With r2SCAN-L, we obtain for C₃Nb₂Ta₂Ti₂ (C2/m, monoclinic) a N(E) within ~0.2 eV of EF of 0.529 states/eV per atom.

Calculations on AlB₂InP₄ (P3m1, trigonal) with rVV10 yield a N(E) within ~0.2 eV of EF of 0.108 states/eV per atom.

Calculations on Fe₃Ge (Pm3̄m, cubic) ((001) plane strained biaxially by +2%) with TM yield a N(E) within ~0.2 eV of EF of 0.682 states/eV per atom, an average electron speed at the Fermi level of 2.767 10⁵ m/s, a spin polarization near EF of -33.54 %, a maximum atom-resolved spin moment of 2.298 μ_B, a strain energy per atom of 5.586 meV/atom and a ⟨σ∥⟩ (tension positive) of 3.248 GPa. As measured, unstrained Fe3Ge (Pm-3m) has an ordered moment of 2.2 μB (for Fe, by magnetisation measurements).

Calculations on Pd₂PtYb (P4/mmm, tetragonal) ((001) plane strained biaxially by -1.6%) with LDA+SOC (remark: doubtful: the average over energy may be far from the value at the Fermi level itself, and can even change the other way) yield a N(E) within ~0.2 eV of EF of 4.395 states/eV per atom.

With optB88-vdW, we obtain for h-N₃W₂ (under 6 GPa pressure) a N(E) within ~0.2 eV of EF of 0.389 states/eV per atom.

With DFT-LDA, we obtain for Co₂Ga₃Mg₂ (C2/m, monoclinic) a N(E) within ~0.2 eV of EF of 0.576 states/eV per atom.

With r²SCAN, we obtain for Cu₃In (Fm3̄m, cubic) a N(E) within ~0.2 eV of EF of 0.258 states/eV per atom and an average electron speed at the Fermi level of 12.85 10⁵ m/s.

Calculations on LuLiSn2 (P4/nmm) (on the lattice of LuZnSn2) with optB88-vdW yield a N(E) within ~0.2 eV of EF of 0.523 states/eV per atom.

Calculations on Ge₂Mg₂Se₃Te₃ (Cm, monoclinic) ((001) plane strained biaxially by -1%) with r2SCAN+rVV10 yield a N(E) within ~0.2 eV of EF of 0.116 states/eV per atom, a strain energy per atom of 1.010 meV/atom and a ⟨σ∥⟩ (tension positive) of -0.620 GPa.

With GAM, we obtain for Co₄FeZr (F4̄3m, cubic) a N(E) within ~0.2 eV of EF of 1.265 states/eV per atom, a spin polarization near EF of -63.03 % and a maximum atom-resolved spin moment of 3.054 μ_B.

Calculations on Rh5Pt (Cmmm) with HSEsol yield a N(E) within ~0.2 eV of EF of 0.928 states/eV per atom.

Calculations on Pb₃Pt₂ (P3̄m1, trigonal) (lattice fixed to that of Pt₂In₃) with vdW-DF2 yield a N(E) within ~0.2 eV of EF of 0.440 states/eV per atom.

With rev-vdW-DF2+SOC, we obtain for MnN2Se2 (P-3m1) a N(E) within ~0.2 eV of EF of 0.258 states/eV per atom, a maximum atom-resolved spin moment of 2.721 μ_B and a maximum absolute local orbital moment of 0.028 μ_B.

Calculations on C₂N₂TaW₃ (Cm, monoclinic) (-0.8% uniaxial strain parallel to [001]) with GGA-PBEsol yield a N(E) within ~0.2 eV of EF of 0.214 states/eV per atom, a strain energy per atom of 1.373 meV/atom and an applied uniaxial stress (σ > 0 for tension) of -5.334 GPa.

Calculations on Al₃PtRu₂ (P4/mmm, tetragonal) with GGA-PBEsol yield a N(E) within ~0.2 eV of EF of 0.497 states/eV per atom, an isotropic shear modulus μ (Hill approximation) of 101.0 GPa, an isotropic Young's modulus in the Voigt–Reuss–Hill (VRH) scheme of 261.7 GPa, a C11 of 309.1 GPa, a C12 of 180.0 GPa and a C13 of 146.9 GPa.

With GGA-PBEsol, we obtain for AlNZr₃ (Cmcm, orthorhombic) a N(E) within ~0.2 eV of EF of 0.627 states/eV per atom.

With r2SCAN+D3(BJ)-ATM, we obtain for 2H-S₂Ta ((0001) plane strained biaxially by -0.5%) a N(E) within ~0.2 eV of EF of 0.750 states/eV per atom, a strain energy per atom of 0.772 meV/atom and a ⟨σ∥⟩ (tension positive) of -1.431 GPa.

With DFT-LDA, we obtain for S₄SnW (Cm, monoclinic) a N(E) within ~0.2 eV of EF of 0.354 states/eV per atom.

With GGA-PBEsol, we obtain for L12 Pd₃V (+4.5% strain along [001], no Poisson relaxation) a N(E) within ~0.2 eV of EF of 1.217 states/eV per atom, a spin polarization near EF of 87.01 %, a maximum atom-resolved spin moment of 1.367 μ_B, a strain energy per atom of 24.38 meV/atom and an applied uniaxial stress (σ > 0 for tension) of 11.74 GPa.

With HSE, we obtain for Co₂Ga₂Yb (I4/mmm, tetragonal) ((001) plane strained biaxially by -1%) a N(E) within ~0.2 eV of EF of 0.541 states/eV per atom.

With HSE, we obtain for Sc4TiCd5 (P4/mmm) (+1% biaxial strain in the (110) plane, other dimensions held) a N(E) within ~0.2 eV of EF of 0.538 states/eV per atom, a spin polarization near EF of -5.03 % and a maximum atom-resolved spin moment of 1.195 μ_B.

Calculations on CoNi3PtGe (P3m1) (on the lattice of CoNi3SiGe) with GGA-PBEsol yield a N(E) within ~0.2 eV of EF of 1.222 states/eV per atom, a spin polarization near EF of -46.72 % and a maximum atom-resolved spin moment of 0.590 μ_B.

Calculations on BaBiO₃ (Pm3̄m, cubic) (under 2 GPa pressure) with WC yield a N(E) within ~0.2 eV of EF of 0.165 states/eV per atom.

Calculations on C₄Cr₂TaTi (R3̄m, rhombohedral) with r²SCAN (remark: doubtful: a missing or small moment may come from starting with too little spin, or none) yield a N(E) within ~0.2 eV of EF of 0.701 states/eV per atom.

Calculations on Pt₃Si₄ (C2/m, monoclinic) with HSE yield a N(E) within ~0.2 eV of EF of 0.256 states/eV per atom.

Calculations on Ta2Cr3Ni (R-3m) with r²SCAN yield a N(E) within ~0.2 eV of EF of 1.303 states/eV per atom.

With GGA-PBEsol, we obtain for GeV₅ (Cmmm, orthorhombic) (+1.5% biaxial strain in (100), no Poisson relaxation) a N(E) within ~0.2 eV of EF of 0.957 states/eV per atom, a strain energy per atom of 7.520 meV/atom and a ⟨σ∥⟩ (tension positive) of 6.103 GPa.

With optB88-vdW, we obtain for Ni2CoSi (F-43m) a N(E) within ~0.2 eV of EF of 1.042 states/eV per atom and an average electron speed at the Fermi level of 1.950 10⁵ m/s.

With PBEsol+SOC, we obtain for CuPt₇ (Fm3̄m, cubic) a N(E) within ~0.2 eV of EF of 1.272 states/eV per atom.

Calculations on Y4LuP5 (I4/m) (+3% biaxial strain in the (001) plane, other dimensions held) with WC yield a N(E) within ~0.2 eV of EF of 0.104 states/eV per atom.

Calculations on NiAs-type CrTe (P63/mmc) with GGA-PBEsol yield a N(E) within ~0.2 eV of EF of 0.722 states/eV per atom, an average electron speed at the Fermi level of 3.748 10⁵ m/s, a spin polarization near EF of 42.93 %, a maximum atom-resolved spin moment of 3.226 μ_B, a spin-orbit-induced magnetic anisotropy energy (positive for an easy axis) of -0.057 meV/atom and a magnetocrystalline anisotropy energy density (positive for an easy axis) of -0.439 MJ/m³. As measured, it has an ordered moment of 2.45 μB (NiAs type, for Cr) and a magnetic anisotropy constant of -0.15 MJ/m³ (hexagonal, 283 K, K1).

Calculations on Pd₃Pt₃Rh₂ (C222, orthorhombic) with HSE yield a N(E) within ~0.2 eV of EF of 1.098 states/eV per atom.